First-principles data

In experiments on BiO2 (C2/c), the optical gap is 2.0 eV (at an unstated temperature). Within HSE06, dibismuth tetroxide (C2/c) is found to have a calculated band gap of 2.28 eV.

Within HSE06, Y3P2Bi (P-3m1) (remark: doubtful: it includes the strain energy of another functional's geometry) is found to have a formation energy of -1.58 eV per atom.